Computed values

When Sc₄GeAlC₂ (space group P6̄m2) (under uniaxial strain of +3% in the [0001] direction) is calculated with GGA-PBE, the unit-cell edge length a is 3.290 Å, the c lattice constant is 14.99 Å, the density is 3.586 g/cc, the mean nearest-neighbor separation is 2.490 Å, the shortest Sc–neighbor distance in the first coordination shell is 2.274 Å and the largest Sc–ligand distance in the first coordination shell is 2.276 Å. We ran rev-vdW-DF2 on ordered Mo₀.₅W₀.₅S₂ (space group P6̄m2) (biaxially strained by +0.8% in the (0001) plane) and found that its unit-cell edge length a is 3.194 Å, its c lattice constant is 12.32 Å, its density is 6.225 g/cc, its mean nearest-neighbor separation is 2.418 Å, its shortest W–neighbor distance in the first coordination shell is 2.421 Å and its largest W–ligand distance in the first coordination shell is 2.421 Å. When hexagonal CdTe (P = 0.5 GPa) is calculated with GGA-PBE, the unit-cell edge length a is 4.651 Å, the c lattice constant is 7.628 Å, the density is 5.579 g/cc, the mean nearest-neighbor separation is 2.851 Å, the shortest Cd–neighbor distance in the first coordination shell is 2.851 Å and the largest Cd–ligand distance in the first coordination shell is 2.856 Å. In the lab, CdTe (P63mc) at ambient pressure shows a = 4.57, c = 7.47 Å. In the lab, CdTe (wurtzite, P63mc) at ambient pressure shows a density of 5.9 g/cm³ (300 K). We ran rev-vdW-DF2 on HfMoS₂Te₂ (space group P3m1) (biaxially strained by -1.6% in the (0001) plane) and found that its unit-cell edge length a is 3.436 Å, its c lattice constant is 13.38 Å, its density is 7.204 g/cc, its mean nearest-neighbor separation is 2.588 Å, its shortest Hf–neighbor distance in the first coordination shell is 2.485 Å and its largest Hf–ligand distance in the first coordination shell is 2.485 Å.